formula; symmetry; system; theory; remark; result; experiment
Sr2ZnGe2O7 melilite; -; -; HSE06; -; net magnetic moment μ 0.00 μB per atom; -
CaCo2Si3; Cmcm; -; r²SCAN; -; net magnetic moment μ 0.00 μB per atom; -
CaCd7O8; P-6m2; (0001) surface; r²SCAN; -; surface formation energy 0.65 J/m²; -
CaTiGeO5; C2/c; -; r2SCAN with the gap of HSE06, with independent particles; -; "largest principal static electronic refractive index n(0) 2.07; Wemple–DiDomenico oscillator energy 7.6 eV"; -
CaZn2As2; P-3m1; -; HSE06 with spin-orbit coupling where it matters, averaged at 300 K, over all directions; -; HSE06 mean hole effective mass m_h* 0.34 m_0; -
ZrCoSi; Pnma; -; r²SCAN; -; formation energy per atom -0.81 eV atom⁻¹; -
Sr2Zn3In; Cm; -; r²SCAN; -; formation energy per atom -0.34 eV atom⁻¹; -
Bi3InS6; R3m; -; optB86b-vdW; -; net magnetic moment μ 0.00 μB per atom; -
Sr2Mg16In; R3m; -; r²SCAN; -; "product λ⟨ω²⟩ of EPC constant and mean square phonon frequency in r2SCAN, with any SOC correction 102 meV²; ω_ln 15.9 meV"; -
perovskite lanthanum lutetium oxide; -; -; r2SCANh; without LO-TO splitting; highest optical phonon frequency at Γ 640 1/cm; -
Mn2VGa; Fm-3m; -; r2SCAN+DMFT at 600 K with a fixed double counting, paramagnetic, with an assumed rate for phonons; -; electrical resistivity at 600 K from dynamical mean-field theory 174 micro-ohm cm; -
CdAlSbS; R3m; -; r²SCAN; -; high-frequency dielectric constant ε_∞ (r2SCAN) 7.62; -
B2AsP; I-42d; -; r2SCAN's bands fitted to HSE06's (with spin-orbit coupling); -; input bandgap (HSE06+SOC) 1.79 eV; -
wurtzite-derived zinc silicon nitride; -; temperature: 300, grain: 20; PBEsol; -; PBEsol phonon thermal conductivity in the c direction at 300 K from the Boltzmann transport equation 60.03 W/m·K; -
Te4O9; R-3; -; HSE06+D3; -; volume 13.8 Å3/atom; volume 13.97 Å³/atom (diffraction)
ordered Mg0.5Hg0.5S; P-4m2; -; HSE06; -; net magnetic moment μ 0.00 μB per atom; -